Calculated properties

DFT (LDA) run on γ-stannous fluoride (001) surface, t_film = 6.1 Å finished: electron affinity = 3.07 eV
DFT-PBE run on AgAsBiI (11-20) surface in #160, t_film = 10.4 Å (remark: doubtful: the cells may differ in a second way, such as a distortion that only some of them made, so their differences needn't come from the stated change) finished: surface formation energy = 0.08 J/m²
PET-OMAD-S (machine-learned potential) run on Nb-W-Mo compound NbWMo in #42, (010) surface plane, t_film = 9.0 Å finished: surface formation energy = 2.89 J/m²
DFT-r2SCAN run on Ge2Sb2Te5 (GST) in #8, (010) surface plane, t_film = 6.0 Å finished: average nearest-neighbor distance = 2.743 angstrom, geometric slab thickness excluding atomic radii = 3.486 angstrom, smallest interatomic separation = 2.695 angstrom
optB86b-vdW run on cubic Laves phase Au2Bi, neutral vacancy on the Au sublattice (V_Au), supercell of 24 atoms, under bismuth-rich conditions (remark: doubtful: it includes the strain energy of another functional's geometry) finished: defect formation enthalpy ΔH_f = 0.86 eV
DFT-PBE run on lead hafnium sulfide (PbHfS3) in #62, (010) surface plane, t_film = 7.6 Å finished: surface formation energy = 0.39 J/m²
DFT-PBE run on GeHf2O8Si in #82, substitutional Nb on the Hf site (Nb_Hf) (site 2 of 2), 1 of 4 replaced (remark: doubtful) finished: largest on-site spin moment = 0.770 Bohr magnetons
MACE-MPA-0+D3(BJ) (machine-learned potential) run on indium aluminum arsenide (InAlAs2) in #156, (11-20) surface plane, t_film = 8.3 Å finished: surface formation energy = 0.66 J/m²
DFT-r2SCAN run on VO2, (100) film, about 9 Å thick, with S for the outermost O finished: work function Φ = 6.23 eV
PET-OMAD-S (machine-learned potential) run on As3Nb4P in #8 finished: arithmetic mean of the Voigt and Reuss shear moduli = 80.46 GPa, aggregate Young's modulus Y (VRH) = 207.0 GPa, ν (Hill average) = 0.286, polycrystalline longitudinal elastic wave velocity v_l = 5.888 km s⁻¹, aggregate shear-wave velocity V_S = 3.221 km s⁻¹, θ_D from elastic constants = 417.6 K
DFT-PBEsol run on cobalt nickel silicide (Co2NiSi6) in #139, (100) surface plane, t_film = 3.8 Å finished: N(E) within ~0.2 eV of E_F = 0.508 states/eV per atom
DFT-PBE run on Al4N3P in #6, substitutional Si on the N site (Si_N) (site 1 of 3), +1.5% biaxial strain in the (001) plane (indexed on the ordered cell), 1 in 12 (remark: doubtful: the moment doesn't fit the electron count, so bands are partly filled on this k-mesh) finished: total magnetic moment per cell = 0.623 Bohr magnetons, largest on-site spin moment = 0.076 Bohr magnetons
DFT-PBEsol run on Cd2SeTe in P3m1, (11-20) surface, 11.3 Å film finished: calculated band gap = 1.18 eV
DFT-PBEsol run on Al5BN6 in #146 finished: cell length a = 5.246 angstrom, length of lattice vector c = 14.54 angstrom
PBEsol+D3 run on AlAs (aluminum arsenide), (110) surface plane, t_film = 16.2 Å finished: surface formation energy = 1.01 J/m²
DFT (LDA) run on 2H-copper scandium oxide finished: calculated largest gap near E_F = 2.309 eV, calculated gap between the highest occupied and lowest unoccupied levels = 2.309 eV [expt.: CuScO2 (3-layer polytype, R-3m): optical gap 3.88 eV (powder, UV-vis absorption spectra)]